Calculations on BaSr3Mg2P4 in Cm with r2SCAN meta-GGA yield a static dielectric constant κ of 14.5.
With PET-OMat-S (machine-learned potential), we obtain for WMoO5 in I4mm, tetragonal a V/N of 18.7 Å^3/atom.
With DFT (PBEsol), we obtain for RuV5 in Cmmm, orthorhombic a lowest optical phonon frequency at Γ (imaginary shown as negative) of 155.6 cm-1, an e-ph coupling constant of 0.506 and a mean free path of electrons at 300 K of 5.471 nm.
Calculations on wurtzite cadmium telluride in P63mc, hexagonal (+3% biaxial strain in (11-20), no Poisson relaxation) with SevenNet-l3i5 (machine-learned potential) yield a lowest optical phonon frequency at Γ (imaginary shown as negative) of 29.79 cm-1.
Calculations on Tl2SCl6 in Immm, orthorhombic (lattice parameters set to K2SCl6 values) with HISS yield a computed minimum direct band gap of 3.424 eV.
Calculations on 1T-PdS2 in P-3m1 with r2SCAN+rVV10 yield a density of states within about 0.2 eV of the Fermi energy of 0.279 states/eV per atom and a Fermi-surface average of vF of 3.860 10⁵ m/s.
Calculations on Al3BP3As in Pmm2, orthorhombic (biaxial ε∥ = -0.75%, (001) plane) with r2SCAN meta-GGA (remark: doubtful) yield a static dielectric constant κ of 10.2.
Calculations on SnPtS2Se2 in Pm, monoclinic (at 6 GPa) with HSE06+D3(BJ) yield a computed minimum direct band gap of 0.515 eV.
With DFT (PBEsol), we obtain for SnNbZr in I4/mmm, tetragonal (+3% biaxial strain in (110), no Poisson relaxation) a density of states within about 0.2 eV of the Fermi energy of 0.609 states/eV per atom, an elastic strain energy of 37.92 meV/atom and an average in-plane normal stress (+ tensile, − compressive) of 9.034 GPa.
Calculations on ordered MgSe0.5Te0.5 in P3m1, trigonal (-1.5% biaxial strain in (0001), no Poisson relaxation) with B1WC yield a computed minimum direct band gap of 2.642 eV.
With TPSSh, we obtain for HfBi2CdO6 in R3, rhombohedral a computed energy gap of 3.76 eV.
Calculations on GaSc5N6 in Pmmm, orthorhombic with DFT (PBEsol) yield a computed energy gap of 0.19 eV.
With r2SCAN meta-GGA, we obtain for CsRbBr2F2 in I4mm (at 4 GPa) a relative change in volume ΔV/V0 of -12.82 %.
With DFT-LDA, we obtain for Ga7As6Bi in I-4m2 (remark: doubtful: it includes the strain energy of another functional's geometry) a formation energy of -0.25 eV per atom.
Calculations on PdLaGe2Si in I4mm, tetragonal (biaxial ε∥ = +1%, (100) plane) with DFT (PBEsol) yield a V/N of 19.2 Å^3/atom.
With r2SCAN meta-GGA, we obtain for Ni5Ir in Cmmm, orthorhombic (biaxial ε∥ = -0.75%, (010) plane) a lattice parameter a of 3.548 Å, a lattice parameter b of 10.75 Å, a length of lattice vector c of 3.527 Å, a calculated density of 11.99 g/cm3, an average nearest-neighbor distance of 2.479 Å and a shortest Ni–neighbor distance in the first coordination shell of 2.462 Å.
Calculations on Mg2C in Fm-3m with HSE06 hybrid DFT yield a computed minimum direct band gap of 2.362 eV.
With DFT-LDA, we obtain for orthorhombic lanthanum tantalate (biaxial ε∥ = -2.4%, (010) plane) a computed minimum direct band gap of 3.677 eV.
Calculations on ScAuS2 in P3m1 with HSE06 hybrid DFT (remark: doubtful) yield an orientationally averaged effective hole mass (harmonic average) of 0.437 m_e.
With DFT (PBEsol), we obtain for ScRbS2 in P63/mmc, hexagonal a static dielectric constant κ of 14.2.
Calculations on ThTeF2 in Pmmn, orthorhombic (-1.6% uniaxial deformation along [001]) with r2SCAN+rVV10 yield a computed minimum direct band gap of 1.676 eV.
Calculations on BeRb2O2 in I4/mmm, tetragonal (lattice parameters set to K2BeO2 values) with HSEsol yield a computed minimum direct band gap of 4.404 eV.
Calculations on Al2ScN3 in P3m1, trigonal (at 12 GPa) with DFT (PBEsol) yield a computed energy gap of 2.88 eV.
Calculations on AlPtMoTi in Pmmm, orthorhombic with rSCAN yield a density of states within about 0.2 eV of the Fermi energy of 0.815 states/eV per atom and a Fermi-surface average of vF of 3.257 10⁵ m/s.
With DFT-LDA, we obtain for germanium selenide (GeSe) in R-3m, rhombohedral (+3.6% shear deformation between [1-100] and [11-20]) a computed energy gap of 0.00 eV. Experimentally, unstrained GeSe (Pnma) has a band gap of 1.0 eV (single crystal, optical absorption).
Calculations on W2V in P-3m1, trigonal with LDA+SOC yield a density of states within about 0.2 eV of the Fermi energy of 0.508 states/eV per atom and a Fermi-surface average of vF of 6.172 10⁵ m/s.
Calculations on PtScMg in Cmcm, orthorhombic (-4.5% biaxial strain in (001), no Poisson relaxation) with r2SCAN+SOC yield a density of states within about 0.2 eV of the Fermi energy of 0.542 states/eV per atom, an elastic strain energy of 67.19 meV/atom and an average in-plane normal stress (+ tensile, − compressive) of -14.32 GPa.
With DFT (PBEsol), we obtain for V3Ta4 in P6/mmm, hexagonal a density of states within about 0.4 eV of the Fermi energy of 1.024 states/eV per atom, a polycrystalline shear modulus in the Voigt-Reuss-Hill approximation of 62.75 GPa, a VRH Young's modulus of 170.9 GPa, a C11 of 273.8 GPa, a C12 of 174.9 GPa and a C13 of 153.4 GPa.
Calculations on ordered Si0.5Ge0.5 in Pmma, orthorhombic with PBEsol on HSE06 bands + SOC (remark: doubtful) yield a μn (directional avg., T = 300 K) of 637.6 cm²/(V s) and a μp at 300 K (isotropic average) of 2575 cm²/(V s).
With DFT-LDA, we obtain for Cs2ZnF5 in P4/mmm (+1% biaxial strain in the (001) plane) (remark: doubtful: the average over energy may be far from the value at the Fermi level itself, and can even change the other way) a density of states within about 0.2 eV of the Fermi energy of 0.889 states/eV per atom.
With r2SCAN meta-GGA, we obtain for Al5As2Sb3 in R-3m (-2% biaxial strain in the (11-20) plane) a V/N of 20.9 Å^3/atom.
Calculations on AlGaSrTe4 in P4/nbm, tetragonal with PET-OMat-S (machine-learned potential) yield a bulk elastic modulus of 22 GPa.